Computed values

Zr2Cu3Ga (space group No. 166) / DFT (r2SCAN) / density of states within about 0.2 eV of the Fermi level: 0.628 states/eV per atom / spin polarisation near the Fermi level: 7.19 %
V3Ta2TiC6 (space group No. 99) / hybrid DFT (HSE06) / formation energy: -0.66 eV per atom
ordered TiCuIn0.5Ga0.5 (space group No. 187), with the lattice vectors of Ti2Pd2InGa / DFT-PBEsol / phonon-limited resistivity at 300 K: 44.4 μΩ cm
wurtzite cadmium selenide (space group No. 186) / DFT (r2SCAN) / volume: 28.9 Å³ per atom; vs expt.: volume = 28.05 Å³/atom (diffraction)
Mg2Be3S4Se (space group No. 44) / PBEsol+U / calculated band gap: 2.31 eV
TiTa4NbC6 (space group No. 156) / rSCAN / formation energy: -0.81 eV per atom
Rb5AgC2O6F2 (space group No. 6) / DFT (r2SCAN) / formation energy: -1.90 eV per atom
ordered In0.5Ga0.5BN2 (space group No. 121), +0.8% strain applied along the [001] axis / DFT (r2SCAN) / energy relative to the unstrained cell: 0.616 meV/atom / uniaxial stress, positive in tension: 2.875 GPa
SrLa2Se4 (space group Fd-3m) / WC (remark: doubtful: it includes the strain energy of another functional's geometry) / formation energy: -1.97 eV per atom
ordered MoS0.5Te1.5 (space group No. 164), (0001) plane strained biaxially by -2% / BEEF-vdW / lowest optical phonon at the zone centre (negative if imaginary): 13.75 cm⁻¹
TaNi2Al3 (space group No. 123) / DFT (LDA) / density of states within about 0.2 eV of the Fermi level: 0.386 states/eV per atom
wurtzite zinc telluride (space group No. 186), -0.75% strain applied along the [11-20] axis / r2SCAN0 / calculated smallest direct gap: 3.210 eV; vs expt.: ZnTe (P63mc): band gap = 2.3 eV (nanostructure, micro-photoluminescence of single nanowires at room temperature)